Computed values

## YBi3Fe4O12 in Pm, No. 6
r2SCAN+U results
volume: 14 Å³/atom

## NaSr2GdTe4 in R-3m, No. 166
r²SCAN results
volume: 36 Å³/atom

## rubidium manganese tribromide (RbMnBr3) in P63/mmc, No. 194
r2SCAN+rVV10 results
volume: 30 Å³/atom
measured: volume = 31.55 Å³/atom (diffraction)

## potassium hexachlorotantalate(V) (KTaCl6) in P312, No. 149
r2SCAN+rVV10 results
volume: 30 Å³/atom